DFT results

| compound | symmetry | case | theory | remark | result | experiment |
|---|---|---|---|---|---|---|
| cubic strontium titanate | Pm-3m | - | LDA | without LO-TO splitting | ω_max(Γ) 559 cm^-1 | highest zone-centre phonon 546 cm⁻¹ (cubic perovskite, earlier experimental reports) |
| WVC2 | Pmm2 | +1.2% shear strain between [001] and [100] | PET-OMat-S (machine-learned potential) | - | strain energy per atom 0.795 meV/atom; shear stress 2.117 GPa | - |
| BIn2OZr4 | P-3m1 | - | PBEsol | - | D(EF) 0.466 states/eV per atom | - |
| Sc3GaO6 | R3 | +3% biaxial strain in the (11-20) plane | PBEsol | doubtful | direction-averaged hole mass mh (harmonic mean) 1.265 m_e | - |
| HgHfCO | P3m1 | - | mBJ | - | direction-averaged hole mass mh (harmonic mean) 1.394 m_e | - |
| ordered PbZr0.5Ti0.5O3 | Pmm2 | - | PBEsol | - | largest Zr–ligand distance in the first coordination shell 2.296 Å | - |
| PtS2Se2Sn | P2/m | - | r2SCAN | - | effective mass of electrons 0.66 m_e | - |
| indium monosulfide (InS) | - | two-dimensional crystal, +3% uniaxial strain along a shortest lattice vector | HSE06@PBE | - | computed direct band gap 2.637 eV | - |
| ordered Mg0.5Zn0.5O | P3m1 | +3% uniaxial strain along [11-20] | r2SCAN | - | volume 11.9 A^3/atom | - |
| GeS | - | sheet, on the lattice of GeSe | vdW-DF-C09 | - | ionisation energy 5.27 eV | - |
| C4HfTa2W | R3m | - | MACE-MPA-0 (machine-learned potential) | - | E_f -0.57 eV/atom | - |
| BiSbTe2 | P3m1 | +2.4% uniaxial strain along [1-100] | LDA | - | strain energy per atom 2.618 meV/atom; σ (uniaxial, tension positive) 1.071 GPa | - |
| hafnium nitride (HfN) | P63/mmc | - | AM05 | - | D(E) averaged from about 0.2 eV below to about 0.2 eV above EF 0.255 states/eV per atom | - |
| Hf2Rh | I4/mcm | +1% biaxial strain in the (100) plane | r2SCAN | - | computed band-gap energy 0.00 eV | unstrained Hf2Rh (Ti2Ni type, Fd-3m): band gap 0 eV (a metal, no gap) |
| HfCrTiN3 | P3m1 | - | SCAN | not the ground state | magnetic moment per atom 0.33 μB/atom | - |
| CoOCl | - | sheet | PBE+U | - | EA 5.20 eV | - |